Task: estimate the r2SCAN result for ordered Ta₀.₅Nb₀.₅W (P2/m).
Answer: volume 16.8 Å³ per atom

Q: What does optB88-vdW give for NbWSSe₃ (P3m1) (P = 4 GPa)?
A: The volume is 19.7 Å³ per atom.

Task: estimate the r2SCAN result for W₄Si₃C (Fmm2).
Answer: volume 13.8 Å³ per atom

Q: What does PET-OMat-S (machine-learned potential) give for Ag2PbSTe2 (Cmc21)?
A: The volume is 32.2 Å³ per atom.

Task: estimate the r2SCAN result for NaLi₃HfS₄ (P-43m).
Answer: volume 24.4 Å³ per atom

Task: estimate the PET-OMAD-S (machine-learned potential) result for chalcostibite CuSbS2 (Pnma).
Answer: volume 20.0 Å³ per atom
In experiments on it, the volume is 20.69 Å³/atom (diffraction).

Task: estimate the BLYP+D3(BJ) result for Mg₂CdHgZnS₅ (Cm).
Answer: volume 22.8 Å³ per atom

Q: What does OFR2 give for ScRhCuZn (F-43m)?
A: The volume is 14.6 Å³ per atom.

Task: estimate the PBEsol result for fergusonite LuTaO₄ (C2/c).
Answer: volume 11.7 Å³ per atom
Experimentally, LuTaO4 (P2/c) has a volume of 11.92 Å³/atom (diffraction).

Q: What does rVV10 give for Hf2PtS4Se2 (C2/m)?
A: The volume is 22.8 Å³ per atom.

Task: estimate the GFN1-xTB (tight binding) result for Ti2S (P63/mmc).
Answer: volume 16.7 Å³ per atom
In experiments on Ti2S (Pnnm), the volume is 14.72 Å³/atom (diffraction).

Q: What does r2SCAN give for La₂TiNbGe₂ (P-4m2) ((001) plane strained biaxially by +2%)?
A: The volume is 24.0 Å³ per atom.

Task: estimate the PET-OMAD-S (machine-learned potential) result for Y₂PdAg (Fm-3m).
Answer: volume 21.7 Å³ per atom

Task: estimate the BEEF-vdW result for K2NiF4-type Ca₂SiO₄ ((100) plane strained biaxially by +1%).
Answer: volume 11.1 Å³ per atom
When unstrained Ca2SiO4 (P21/c) is measured, the volume is 12.37 Å³/atom (diffraction).

Q: What does r2SCAN give for Ta3VCr8 (P-4m2)?
A: The volume is 13.3 Å³ per atom.

Q: What does LDA give for AlBN₂ (Cm) ((001) plane strained biaxially by +0.75%)?
A: The volume is 8.9 Å³ per atom.